Simulation summary

MnPa2S5 [Pbam, no. 55]; r2SCAN; NN Mn–S separation: 2.51 angstrom; NN Pa–S separation: 2.78 angstrom
Na6IrO6(O2) [P-1, no. 2]; r2SCAN; mean Bader charge on sodium atoms: 0.88 e; mean Bader charge on iridium atoms: 2.41 e; mean Bader charge on oxygen atoms: -0.96 e
Na2UMo2O10 [P212121, no. 19]; r2SCAN; NN Mo–O separation: 1.73 angstrom; NN U–O separation: 1.80 angstrom; NN Na–O separation: 2.31 angstrom
Cu3Mn(PO4)4 [Pm, no. 6]; r2SCAN+U; average atomic basin volume of copper from Bader analysis: 8.3 Å3; average atomic basin volume of manganese from Bader analysis: 7.1 Å3; average atomic basin volume of phosphorus from Bader analysis: 2.8 Å3; average atomic basin volume of oxygen from Bader analysis: 13.4 Å3
bismuth iron oxide (BiFeO3) [R-3, no. 148]; r2SCAN+U shifted to the HSE06 gap; n(0): 2.18; clamped-ion dielectric permittivity ε(∞): 4.77; refractive index at 589 nm: 2.29; optical anisotropy Δn in the long-wavelength limit: 0.132; birefringence (λ = 589 nm): 0.153; Abbe number: 14 [experiment: BiFeO3 (R3c): refractive index 3.22 (at 600 nm, 298 K, polycrystalline film, graded-index model, spectroscopic ellipsometry); BiFeO3 (R3c): size of the birefringence 0.34 (at 550 nm, optically negative, 297 K, retardation measured on an oblique cut)]
EuLuSe2 [R-3m, no. 166]; r2SCAN; total magnetic moment per atom: 0.0 μB per atom
CsBa2Cr2F11 [I4/mmm, no. 139]; r2SCAN+U; ab-plane effective electron mass: 8.8 mₑ; electron effective mass along the c axis: 3.1 mₑ
Fe2Ru4GaAl [P4/mmm, no. 123]; r2SCAN; elastic shear modulus: 125 GPa; Young's modulus E: 318 GPa; Poisson ratio: 0.27; crystallographic density Dx: 9.68 g/cc; modulus of hydrostatic compression: 234 GPa; universal elastic anisotropy index: 0.36
Pd2ZnAl [P4/mmm, no. 123]; r2SCAN; ε1 at 633 nm: -9.2; imaginary part of the dielectric constant at a wavelength of 633 nm: 3.6
Sb3SeBr4Cl3 [P3m1, no. 156]; r2SCAN+rVV10; average atomic basin volume of antimony from Bader analysis: 20.4 Å3; average atomic basin volume of selenium from Bader analysis: 33.8 Å3; average atomic basin volume of bromine from Bader analysis: 36.7 Å3; average atomic basin volume of chlorine from Bader analysis: 32.7 Å3
Sc(HPO4)(H2PO4)·H2O [P21/c, no. 14]; r2SCAN; Sc-site Vzz: -2.22 ×10²¹ V/m²; electric field gradient asymmetry η at the scandium nucleus: 0.62; abs(CQ) for Sc: 11.8 MHz; highest NQR transition frequency for Sc: 2.43 MHz
Ca2MgZn3In4 [P-4m2, no. 115]; r2SCAN; D(EF): 0.38 per eV per atom
Mg5AuZn4 [P4/mmm, no. 123]; r2SCAN; Au 5d electron count per atom (filled states): 9.8; barycentre of the filled part of the Au 5d band referenced to the Fermi energy: -5.30 eV; Zn 3d electron count per atom (filled states): 10; barycentre of the filled part of the Zn 3d band referenced to the Fermi energy: -7.70 eV
RbEuSiS4 [P212121, no. 19]; r2SCAN+rVV10; total magnetic moment per atom: 0.9 μB per atom
DyIr3B2 [P6/mmm, no. 191]; r2SCAN; 450 nm reflectance: 46 %; 550 nm reflectance: 58 %; 633 nm reflectance: 54 %; 650 nm reflectance: 53 %
Sr2Au6Ga3 [R-3c, no. 167]; r2SCAN; Au 5d electron count per atom (filled states): 9.7; barycentre of the filled part of the Au 5d band referenced to the Fermi energy: -4.86 eV; Ga 4s electron count per atom (filled states): 1.3; barycentre of the filled part of the Ga 4s band referenced to the Fermi energy: -6.95 eV; Ga 4p electron count per atom (filled states): 2.6; barycentre of the filled part of the Ga 4p band referenced to the Fermi energy: -3.67 eV
Y2PdSi2 [C2/m, no. 12]; r2SCAN; distance between nearest silicon atoms: 2.47 angstrom; NN Pd–Si separation: 2.49 angstrom; NN Y–Si separation: 2.95 angstrom
NaCl-type praseodymium(II) oxide; r2SCAN (remark: metallic, and in good metals electrons carry most of the heat); K/μ: 1.97; compressional wave velocity: 5.52 km s⁻¹; transverse elastic wave velocity vt: 3.04 km s⁻¹; average sound speed v_avg: 3.38 km s⁻¹; Debye characteristic temperature: 396 K; κL,min: 1.0 W/mK
Y3ScC2S2 [P3m1, no. 156]; r2SCAN; energy separation between the two highest valence bands: 0.00 eV
BiZnCoO5 [P21/c]; r2SCAN+U; E(VB) − E(VB−1) in the spin channel of the valence-band maximum: 0.00 eV
Cs3CeBi2Se6 [C2/m, no. 12]; r2SCAN+rVV10; E(VB) − E(VB−1) in the spin channel of the valence-band maximum: 1.38 eV; absolute energy difference between the majority- and minority-spin VBMs: 1.39 eV
CrNbO4 [C2/m]; r2SCAN+U; Cr 3d electron count per atom (filled states): 4.0; normalized first moment of the occupied Cr 3d projected density of states about the VBM: -2.22 eV; Nb 4d electron count per atom (filled states): 2.6; normalized first moment of the occupied Nb 4d projected density of states about the VBM: -4.17 eV; O 2p electron count per atom (filled states): 4.9; normalized first moment of the occupied O 2p projected density of states about the VBM: -3.26 eV
MgPdAg [P63/mmc]; r2SCAN; D(EF): 0.31 per eV per atom
Y3Au4Al4 [Immm]; r2SCAN; imaginary part of the interband dielectric function at 0.5 eV: 77; imaginary part of the interband dielectric function at 0.75 eV: 49; imaginary part of the interband dielectric function at 1 eV: 27; imaginary part of the interband dielectric function at 1.25 eV: 19; imaginary part of the interband dielectric function at 1.5 eV: 16; imaginary part of the interband dielectric function at 2 eV: 9.6